DFT results

galena (PbS) (Fm-3m) was studied in PBEsol, where its arithmetic mean of the Voigt and Reuss shear moduli equals 33.25 GPa, its Hill-averaged Young's modulus equals 84.30 GPa, its single-crystal elastic constant C11 equals 149.4 GPa, its single-crystal elastic constant C12 equals 15.93 GPa and its single-crystal elastic constant C44 equals 20.02 GPa. Experiment gives it a shear modulus of 32.6 GPa (galena, 293 K), a Young's modulus of 84 GPa (cubic, 293 K, polycrystal average from single-crystal data), a C11 of 124 GPa (galena, 298 K), a C12 of 29.8 GPa (galena, single crystal, 298 K) and a C44 of 24.8 GPa (cubic).
Within PBE, rock salt CaTe is found to have an arithmetic mean of the Voigt and Reuss shear moduli of 23.83 GPa, a Hill-averaged Young's modulus of 58.99 GPa, a single-crystal elastic constant C11 of 83.69 GPa, a single-crystal elastic constant C12 of 14.41 GPa and a single-crystal elastic constant C44 of 18.47 GPa.
Within PET-OMAD-S (machine-learned potential), K4H3I (Pm-3m) is found to have an arithmetic mean of the Voigt and Reuss shear moduli of 9.48 GPa, a Hill-averaged Young's modulus of 23.59 GPa, a Γ-point frequency of the computational cell's topmost phonon branch of 464.3 1/cm, a polycrystalline Poisson's ratio ν (Hill average) of 0.244, an isotropic aggregate VP of 3.867 km s⁻¹ and a transverse wave speed cT in a polycrystalline solid of 2.251 km s⁻¹.
Within PET-OMat-S (machine-learned potential), Ni3Ti2S2 (R-3m) is found to have an arithmetic mean of the Voigt and Reuss shear moduli of 50.55 GPa, a Hill-averaged Young's modulus of 134.4 GPa, a single-crystal elastic constant C11 of 181.6 GPa, a single-crystal elastic constant C12 of 86.87 GPa, a single-crystal elastic constant C13 of 102.0 GPa and a single-crystal elastic constant C33 of 259.3 GPa.
GaBP2 (P-4m2) was studied in PET-OMAD-S (machine-learned potential), where its arithmetic mean of the Voigt and Reuss shear moduli equals 70.64 GPa, its Hill-averaged Young's modulus equals 175.8 GPa, its single-crystal elastic constant C11 equals 217.3 GPa, its single-crystal elastic constant C12 equals 47.56 GPa, its single-crystal elastic constant C13 equals 74.48 GPa and its single-crystal elastic constant C33 equals 205.4 GPa.
Within PBEsol, zinc-blende GaSb (F-43m) (at 0.5 GPa) is found to have an arithmetic mean of the Voigt and Reuss shear moduli of 31.38 GPa, a Hill-averaged Young's modulus of 78.94 GPa, a single-crystal elastic constant C11 of 83.66 GPa, a single-crystal elastic constant C12 of 39.58 GPa, a single-crystal elastic constant C44 of 39.77 GPa and a polycrystalline Poisson's ratio ν (Hill average) of 0.258. Experiment gives GaSb (F-43m) at ambient pressure a shear modulus of 34.2 GPa (isotropic average of measured elastic constants), a C11 of 88.34 GPa (single crystal, 300 K), a C12 of 40.33 GPa (single crystal, 293 K, ultrasonic) and a C44 of 43.3 GPa (single crystal, 298 K, adiabatic). Experiment gives GaSb (sphalerite, F-43m) at ambient pressure a Young's modulus of 76 GPa and a Poisson's ratio of 0.3.
wurtzite GaN (P63mc) was studied in PBEsol, where its arithmetic mean of the Voigt and Reuss shear moduli equals 108.2 GPa, its Hill-averaged Young's modulus equals 272.4 GPa, its single-crystal elastic constant C11 equals 346.1 GPa, its single-crystal elastic constant C12 equals 127.4 GPa and its single-crystal elastic constant C13 equals 91.63 GPa. When GaN (P63mc) is measured, the shear modulus is 121 GPa (wurtzite, single crystal, indentation), the Young's modulus is 295 GPa (nanoindentation), the C11 is 390 GPa (single crystal, 300 K), the C12 is 145 GPa (298 K) and the C13 is 110 GPa (wurtzite, 298 K).
B1 NaBr was studied in PBE, where its arithmetic mean of the Voigt and Reuss shear moduli equals 11.30 GPa, its Hill-averaged Young's modulus equals 28.41 GPa, its single-crystal elastic constant C11 equals 38.56 GPa, its single-crystal elastic constant C12 equals 9.92 GPa and its single-crystal elastic constant C44 equals 9.64 GPa. Measurements on it find a shear modulus of 11.6 GPa, a Young's modulus of 29 GPa, a C11 of 40.12 GPa (NaCl structure, single crystal, 298 K, adiabatic, ultrasonic), a C12 of 10.13 GPa (single crystal, 298 K) and a C44 of 10.17 GPa (single crystal, 240 K).
TiCuAl2 (R3m) was studied in PET-OMAD-S (machine-learned potential), where its arithmetic mean of the Voigt and Reuss shear moduli equals 37.47 GPa, its Hill-averaged Young's modulus equals 100.0 GPa, its single-crystal elastic constant C11 equals 135.0 GPa, its single-crystal elastic constant C12 equals 96.52 GPa, its single-crystal elastic constant C13 equals 53.08 GPa and its single-crystal elastic constant C33 equals 239.8 GPa.
Within MACE-MPA-0 (machine-learned potential), TiNbRu2 (P4/mmm) is found to have an arithmetic mean of the Voigt and Reuss shear moduli of 72.50 GPa, a Hill-averaged Young's modulus of 196.1 GPa, a single-crystal elastic constant C11 of 363.6 GPa, a single-crystal elastic constant C12 of 119.2 GPa, a single-crystal elastic constant C13 of 175.3 GPa and a single-crystal elastic constant C33 of 326.3 GPa.
Within PET-OMAD-S (machine-learned potential), AlBAs2 (P-4m2) is found to have an arithmetic mean of the Voigt and Reuss shear moduli of 52.26 GPa, a Hill-averaged Young's modulus of 131.5 GPa, a single-crystal elastic constant C11 of 165.3 GPa, a single-crystal elastic constant C12 of 34.56 GPa, a single-crystal elastic constant C13 of 63.06 GPa and a single-crystal elastic constant C33 of 168.3 GPa.
RuMo3N4 (P-6m2) was studied in MACE-MPA-0 (machine-learned potential), where its arithmetic mean of the Voigt and Reuss shear moduli equals 139.2 GPa, its Hill-averaged Young's modulus equals 369.1 GPa, its single-crystal elastic constant C11 equals 518.5 GPa, its single-crystal elastic constant C12 equals 241.4 GPa, its single-crystal elastic constant C13 equals 230.8 GPa and its single-crystal elastic constant C33 equals 772.0 GPa.
Within PBEsol, cristobalite-type BAsO4 (+1% biaxial strain in the (001) plane) is found to have an arithmetic mean of the Voigt and Reuss shear moduli of 40.65 GPa, a Hill-averaged Young's modulus of 96.12 GPa, a single-crystal elastic constant C11 of 113.6 GPa, a single-crystal elastic constant C12 of -13.67 GPa and a single-crystal elastic constant C13 of 41.89 GPa.
Within LDA, Na4I3Br (Pm-3m) is found to have an arithmetic mean of the Voigt and Reuss shear moduli of 11.31 GPa, a Hill-averaged Young's modulus of 29.00 GPa, a Γ-point frequency of the computational cell's topmost phonon branch of 159.6 1/cm, a NaI–NaBr mixing energy (Fm-3m endmembers as reference) of 16.62 meV atom⁻¹, a polycrystalline Poisson's ratio ν (Hill average) of 0.282 and an isotropic aggregate VP of 3.079 km s⁻¹.
Within LDA, Cs2HF (P4/mmm) is found to have an arithmetic mean of the Voigt and Reuss shear moduli of 10.26 GPa, a Hill-averaged Young's modulus of 26.58 GPa, a Γ-point frequency of the computational cell's topmost phonon branch of 563.0 1/cm, a polycrystalline Poisson's ratio ν (Hill average) of 0.295, an isotropic aggregate VP of 2.758 km s⁻¹ and a transverse wave speed cT in a polycrystalline solid of 1.487 km s⁻¹.
NbW3 (P4/mmm) was studied in PET-MAD-S 1.6 (machine-learned potential), where its arithmetic mean of the Voigt and Reuss shear moduli equals 102.8 GPa, its Hill-averaged Young's modulus equals 263.3 GPa, its single-crystal elastic constant C11 equals 335.3 GPa, its single-crystal elastic constant C12 equals 134.0 GPa, its single-crystal elastic constant C13 equals 131.5 GPa and its single-crystal elastic constant C33 equals 342.8 GPa.
Within PBEsol, Sr2H2BrCl (P4mm) is found to have an arithmetic mean of the Voigt and Reuss shear moduli of 22.75 GPa, a Hill-averaged Young's modulus of 57.27 GPa, a Γ-point frequency of the computational cell's topmost phonon branch of 957.9 1/cm, a SrHCl–SrHBr mixing energy (P4/nmm endmembers as reference) of 6.262 meV atom⁻¹, a polycrystalline Poisson's ratio ν (Hill average) of 0.259 and an isotropic aggregate VP of 4.150 km s⁻¹.
zinc blende AlN was studied in LDA, where its arithmetic mean of the Voigt and Reuss shear moduli equals 119.3 GPa, its Hill-averaged Young's modulus equals 301.1 GPa, its single-crystal elastic constant C11 equals 297.7 GPa, its single-crystal elastic constant C12 equals 167.7 GPa, its single-crystal elastic constant C44 equals 179.0 GPa and its Γ-point frequency of the computational cell's topmost phonon branch equals 719.4 1/cm. Experimentally, AlN (P63mc) has a shear modulus of 128 GPa (isotropic average) and a Young's modulus of 330 GPa (commercial ceramic).
Within PET-OMat-S (machine-learned potential), TiWC (P3m1) is found to have an arithmetic mean of the Voigt and Reuss shear moduli of 108.8 GPa, a Hill-averaged Young's modulus of 280.8 GPa, a single-crystal elastic constant C11 of 424.6 GPa, a single-crystal elastic constant C12 of 116.0 GPa, a single-crystal elastic constant C13 of 134.9 GPa and a single-crystal elastic constant C33 of 389.4 GPa.
Within PET-OMAD-S (machine-learned potential), orthorhombic Ca2Si is found to have an arithmetic mean of the Voigt and Reuss shear moduli of 23.10 GPa, a Hill-averaged Young's modulus of 57.41 GPa, a polycrystalline Poisson's ratio ν (Hill average) of 0.242, an isotropic aggregate VP of 5.484 km s⁻¹, a transverse wave speed cT in a polycrystalline solid of 3.198 km s⁻¹ and an elastic-constant Debye temperature TD of 354.1 K.
MgZnAl4O8 (F-43m) was studied in rigid-ion Morse (force field), where its arithmetic mean of the Voigt and Reuss shear moduli equals 83.64 GPa, its Hill-averaged Young's modulus equals 222.6 GPa, its Γ-point frequency of the computational cell's topmost phonon branch equals 951.4 1/cm, its MgAl2O4–ZnAl2O4 mixing energy (Fd-3m endmembers as reference) equals 0.031 meV atom⁻¹, its polycrystalline Poisson's ratio ν (Hill average) equals 0.331 and its isotropic aggregate VP equals 8.946 km s⁻¹.
B2 WMo was studied in PET-OMAD-S (machine-learned potential), where its arithmetic mean of the Voigt and Reuss shear moduli equals 107.7 GPa, its Hill-averaged Young's modulus equals 286.2 GPa, its single-crystal elastic constant C11 equals 440.8 GPa, its single-crystal elastic constant C12 equals 198.1 GPa, its single-crystal elastic constant C44 equals 99.39 GPa and its polycrystalline Poisson's ratio ν (Hill average) equals 0.329.
Within GFN1-xTB (tight binding), Pb4TeSe3 (Pm-3m) is found to have an arithmetic mean of the Voigt and Reuss shear moduli of 49.24 GPa, a Hill-averaged Young's modulus of 126.5 GPa, a PbSe–PbTe mixing energy (Fm-3m endmembers as reference) of 33.24 meV atom⁻¹, a polycrystalline Poisson's ratio ν (Hill average) of 0.284, an isotropic aggregate VP of 4.233 km s⁻¹ and a transverse wave speed cT in a polycrystalline solid of 2.325 km s⁻¹.
Within EAM (force field), TaMo (Pm-3m) (on the lattice of WMo) is found to have an arithmetic mean of the Voigt and Reuss shear moduli of 95.66 GPa, a Hill-averaged Young's modulus of 256.0 GPa, a single-crystal elastic constant C11 of 359.3 GPa, a single-crystal elastic constant C12 of 215.2 GPa, a single-crystal elastic constant C44 of 115.6 GPa and a polycrystalline Poisson's ratio ν (Hill average) of 0.338.
Within PET-OMAD-S (machine-learned potential), CsCl-type RhAl is found to have an arithmetic mean of the Voigt and Reuss shear moduli of 99.10 GPa, a Hill-averaged Young's modulus of 253.3 GPa, a single-crystal elastic constant C11 of 299.4 GPa, a single-crystal elastic constant C12 of 135.8 GPa, a single-crystal elastic constant C44 of 112.7 GPa and a Γ-point frequency of the computational cell's topmost phonon branch of 328.7 1/cm.
Within PBEsol, MgO (Fm-3m) is found to have an arithmetic mean of the Voigt and Reuss shear moduli of 127.6 GPa, a Hill-averaged Young's modulus of 303.0 GPa, a single-crystal elastic constant C11 of 300.5 GPa, a single-crystal elastic constant C12 of 91.72 GPa, a single-crystal elastic constant C44 of 146.0 GPa and a Γ-point frequency of the computational cell's topmost phonon branch of 540.6 1/cm. Experiment gives it a shear modulus of 130.3 GPa (cubic), a Young's modulus of 320 GPa (cubic), a C11 of 286 GPa (periclase, single crystal, 298 K), a C12 of 96.5 GPa (rock salt, single crystal, 293 K) and a C44 of 155.8 GPa (cubic, single crystal, 298 K).
Mg2SeS (P4/mmm) was studied in PBEsol, where its arithmetic mean of the Voigt and Reuss shear moduli equals 49.10 GPa, its Hill-averaged Young's modulus equals 119.8 GPa, its Γ-point frequency of the computational cell's topmost phonon branch equals 264.9 1/cm, its MgS–MgSe mixing energy (Fm-3m endmembers as reference) equals 21.89 meV atom⁻¹, its polycrystalline Poisson's ratio ν (Hill average) equals 0.221 and its isotropic aggregate VP equals 6.234 km s⁻¹.
YSc3Ni4Bi4 (P-43m) was studied in PBEsol, where its arithmetic mean of the Voigt and Reuss shear moduli equals 58.22 GPa, its Hill-averaged Young's modulus equals 145.6 GPa, its Γ-point frequency of the computational cell's topmost phonon branch equals 221.8 1/cm, its YNiBi–ScNiBi mixing energy (F-43m endmembers as reference) equals 11.12 meV atom⁻¹, its polycrystalline Poisson's ratio ν (Hill average) equals 0.251 and its isotropic aggregate VP equals 4.434 km s⁻¹.
Within PET-OMAD-S (machine-learned potential), β′-AgCd is found to have an arithmetic mean of the Voigt and Reuss shear moduli of 16.27 GPa, a Hill-averaged Young's modulus of 46.03 GPa, a single-crystal elastic constant C11 of 90.25 GPa, a single-crystal elastic constant C12 of 89.83 GPa, a single-crystal elastic constant C44 of 53.21 GPa and a polycrystalline Poisson's ratio ν (Hill average) of 0.415.
AlSb (F-43m) (at 2 GPa) was studied in PBEsol, where its arithmetic mean of the Voigt and Reuss shear moduli equals 29.31 GPa, its Hill-averaged Young's modulus equals 76.02 GPa, its single-crystal elastic constant C11 equals 88.89 GPa, its single-crystal elastic constant C12 equals 49.03 GPa and its single-crystal elastic constant C44 equals 37.97 GPa. When AlSb (F-43m) at ambient pressure is measured, the Young's modulus is 83 GPa (polycrystal, 298 K), the C12 is 44.27 GPa (single crystal, 300 K) and the C44 is 40.76 GPa. When AlSb (sphalerite, F-43m) at ambient pressure is measured, the C11 is 89.39 GPa (300 K, ultrasonic wave propagation). When AlSb (zincblende, F-43m) at ambient pressure is measured, the shear modulus is 31.1 GPa (isotropic polycrystal average).
NbAs (I41md) (at 10 GPa) was studied in PBEsol, where its arithmetic mean of the Voigt and Reuss shear moduli equals 105.5 GPa, its Hill-averaged Young's modulus equals 272.9 GPa, its single-crystal elastic constant C11 equals 346.2 GPa, its single-crystal elastic constant C12 equals 198.7 GPa, its single-crystal elastic constant C13 equals 159.4 GPa and its single-crystal elastic constant C33 equals 277.6 GPa.
Cs2HgO2 (I4/mmm) was studied in PBEsol, where its arithmetic mean of the Voigt and Reuss shear moduli equals 9.68 GPa, its Hill-averaged Young's modulus equals 25.69 GPa, its single-crystal elastic constant C11 equals 30.16 GPa, its single-crystal elastic constant C12 equals 16.29 GPa and its single-crystal elastic constant C13 equals 21.35 GPa.